First-principles data

| Crystal | Symmetry | System | Functional | Result | experiment |
|---|---|---|---|---|---|
| TaNb2B4(121) surface | Immm, orthorhombic | - | r²SCAN | electron work function 4.33 eV | - |
| BaAgSb | P63/mmc, hexagonal | - | HSEsol | total magnetic moment per atom 0.00 μB/atom | - |
| Ca4GeTe2 | I-42d, tetragonal | - | HSE06 | calculated energy gap 1.58 eV | - |
| Mo7C6(001) surface | Imm2, orthorhombic | - | PBEsol | E_surf 1.66 J m⁻² | - |
| Ni4IrPd3 | P4/mmm, tetragonal | - | r²SCAN | K0 204 GPa | - |
| Mg2GaPN4 | Pmn21, orthorhombic | - | HSE06 | atomic volume 10.9 Å^3/atom | - |
| NaSi6N4 | Cc, monoclinic | - | r²SCAN | K0 138 GPa | - |
| BaIr2P2 | P3221, trigonal | - | r2SCAN+rVV10 | ΔEf -0.97 eV atom⁻¹ | - |
| NiFe2AsTe2 | Pm | - | r²SCAN | ρ_calc 6.25 g/cm^3; energy relative to competing phases 141 meV/atom; cohesive energy per atom 3.61 eV atom⁻¹; N(EF) 0.59 per eV per atom | - |
| ZnIn2TiO6 | R3 | - | r²SCAN | ρ_calc 6.33 g/cm^3; energy relative to competing phases 65 meV/atom; cohesive energy per atom 4.99 eV atom⁻¹ | - |
| Na5IO6 | C2/m | - | r²SCAN | K0 58 GPa | - |
| LiLa4Ni | F-43m, cubic | - | r²SCAN | atomic volume 30.2 Å^3/atom | - |
| B2 NiGa(221) surface | Pm-3m, cubic | no spin | r²SCAN | electron work function 4.71 eV | - |
| Ba3Y2Si3O12 | Ia-3d, cubic | - | r²SCAN | elastic shear modulus 57 GPa; modulus of elasticity 148 GPa | - |
| LiBiS2 | Fdd2 | - | r²SCAN | total magnetic moment per atom 0.00 μB/atom | - |
| NaCu3Sn2O6 | C2/m, monoclinic | - | HSE06 | calculated minimum direct band gap 1.82 eV; calculated electronic band gap Eg with SOC included 1.81 eV; ρ_calc 5.71 g/cm^3; energy relative to competing phases -13 meV/atom | NaCu3Sn2O6 (C2/c): band gap = 2.2 eV (powder, diffuse reflectance at room temperature) |